HSE06+D3(BJ) predicts that PSe2S3F [No. 1] has an electron effective mass of 0.64 m_e.

Measurements on FePt (P4/mmm) find an ordered moment of 2.8 μB (for Fe, by neutron diffraction, on a bulk sample). r2SCAN-L gives L10 FePt [No. 123] (+2% uniaxial deformation along [100]) a density of states N(E) averaged over approximately EF ± 0.2 eV of 0.681 states/eV per atom, a Fermi velocity averaged over the Fermi surface of 4.847 10⁵ m/s, a spin polarization near the Fermi level of -50.09 %, a largest on-site spin moment of 3.049 μ_B, an elastic strain energy of 3.824 meV per atom and a uniaxial tensile stress (negative in compression) of 5.120 GPa.

r²SCAN predicts that ReMo2Mn [No. 216] (remark: not the ground state; doubtful) has a crystallographic density Dx of 12.15 g/cm3, a mean nearest-neighbour (NN) spacing of 2.678 Å, a unit-cell parameter a of 6.186 Å and a ⟨d⟩ from the Re site to its 8 NNs of 2.678 Å.

PBEsol predicts that Tl2SnTe [No. 122] (remark: without LO-TO splitting) has a top zone-centre optical mode of 156 1/cm.

Experimentally, unstrained ZnGeP2 (I-42d) has a refractive index of 3.14 (at 2300 nm). Experimentally, unstrained ZnGeP2 (chalcopyrite, I-42d) has an electronic permittivity of 10.07. PBEsol predicts that chalcopyrite ZnGeP2 [No. 122] (biaxially strained by +0.5% in the (110) plane) (remark: doubtful) has a ⟨ε∞⟩ of 12.36 and a direction-averaged n(0) of 3.516.

r2SCAN+rVV10 gives MgHgZn3S3Te2 [No. 8] an average volume per atom of 24.4 Å³/atom.

MACE-MPA-0 (machine-learned potential) predicts that K2CdO2 [I4/mmm] has an E_form of -1.20 eV atom⁻¹.

r²SCAN predicts that Cd2PbSSeTe [I4mm] (remark: without LO-TO splitting) has a top zone-centre optical mode of 168 1/cm.

r2SCANh gives TiSnTe2Se2 [No. 5] a computed band-gap energy of 0.80 eV.

SG4 gives Pd2AuAl [No. 123] a compression modulus of 180 GPa.

In experiments on Mg2GeO4 (spinel, Fd-3m), the optical gap is 5.1 eV (film, spectroscopic ellipsometry). HISS predicts that gamma-Mg2GeO4 (uniaxial strain ∥ [001]: +3%, transverse dimensions constant) has a computed band-gap energy of 6.35 eV.

WC gives NaCd2AlSe3S [No. 8] (remark: doubtful: it includes the strain energy of another functional's geometry) an E_form of -0.80 eV atom⁻¹.

Measurements on BN (hexagonal (h-BN), P63/mmc) find a smallest direct gap of 6.45 eV (film, doped, 300 K, photocurrent excitation spectroscopy). DD-RSH-CAM gives BN [Fmm2] a computed min. direct gap of 7.283 eV.

HSE06 predicts that FeRuSi8 [No. 65] has a computed band-gap energy of 0.00 eV.

SCAN+rVV10 predicts that SrBi2ZrO6 [R-3] has an E_form of -2.36 eV atom⁻¹.

PBEsol predicts that Y2CoAl3 [No. 8] has an average volume per atom of 19.3 Å³/atom.

r²SCAN predicts that half-Heusler TaIrGe (biaxially strained by -2% in the (110) plane) has a static dielectric constant ε0 of 23.5.

HSE06 predicts that InAl3P3Sb [No. 25] has a lowest q = 0 optical phonon frequency ν_opt (minus sign if imaginary) of 67.16 1/cm.

r²SCAN predicts that SrCa3Ag6Ga2 [R3m] has an E_form of -0.30 eV atom⁻¹.

TASK predicts that Ni2SiO4 [No. 227] ((111) plane strained biaxially by +3%, remaining dimensions unchanged) has a net magnetic moment μ of 0.57 μB/atom.

r²SCAN gives Ag3SO4F [P-43m] a crystallographic density Dx of 5.845 g/cm3, a mean nearest-neighbour (NN) spacing of 1.927 Å, a unit-cell parameter a of 4.995 Å and a ⟨d⟩ from the S site to its 4 NNs of 1.485 Å.

vdW-DF2 predicts that Rh5Cu [No. 123] has an average volume per atom of 15.1 Å³/atom.

PBEsol+SOC gives Ga4AlN4As [No. 44] an E_form of -0.51 eV atom⁻¹.

RPA@r2SCAN gives HfIrRhNi [No. 47] an E_form of -0.69 eV atom⁻¹.